With rigid-ion Morse (force field), we obtain for high-pressure clinoenstatite (magnesium metasilicate) (biaxial ε∥ = -1.5%, (001) plane) (remark: without LO-TO splitting) a highest zone-center phonon of 1007 cm-1. Experiment gives unstrained MgSiO3 (R-3) a highest zone-centre phonon of 802 cm⁻¹ (powder, 293 K, Raman spectroscopy).
With WC, we obtain for Sn6S3Te2Se (Cm) (remark: doubtful: it includes the strain energy of another functional's geometry) an energy of mixing from Sn2STe and Sn2SSe in the Cm structure of 6.878 meV/atom.
Calculations on KNaCdTe2 (I-4m2) with GGA-PBEsol yield a highest zone-centre vibration of the computed cell of 217.8 cm⁻¹.
Calculations on BaLaZn2In2 (P-3m1) with MACE-MPA-0 (machine-learned potential) (remark: doubtful: the cell and its end members may not have kept one structure) yield an energy of mixing from BaLaZn4 and BaLaIn4 in the P6/mmm structure of -45.45 meV/atom.
Calculations on RuIrNiAl3 (P4mm) with LDA+SOC yield a density of states within about 0.2 eV of the Fermi level of 0.273 states/eV per atom.
With GGA-PBEsol, we obtain for ordered Ba0.5Sr0.5Fe2PAs (Amm2) a density of states within about 0.4 eV of the Fermi level of 0.695 states/eV per atom, a shear modulus (Hill average) of 54.24 GPa, a Young's modulus (Hill average) of 136.2 GPa, a highest zone-centre vibration of the computed cell of 421.6 cm⁻¹, an energy of mixing from SrFe2PAs and BaFe2PAs in the I4mm structure of 10.75 meV/atom and a Poisson's ratio (Hill average) of 0.255.
With PET-OMAD-S+D3(BJ) (machine-learned potential), we obtain for YHSe2 (P21/m) a formation energy of -1.2 eV/atom.
Calculations on ordered In0.75Ga0.25Te0.5Se0.25S0.25 (Cm) (sheared by +4.5% between the [001] and [010] axes) with rVV10 yield a lowest optical phonon at the zone centre (negative if imaginary) of 35.81 cm⁻¹.